First-principles data

Formula, Symmetry, Functional, Cell volume per atom [Å3/atom], observed
LaO, I-43m, MACE-MPA-0 (machine-learned potential), 26.4, -
GaInZn2Pt4, Amm2, PBEsol, 15.0, -
MnNaRb2F6, I4/mmm, PBEsol, 15.1, volume = 15.15 Å³/atom (diffraction)
Mg2AlSbO6, R3, r2SCAN, 10.0, -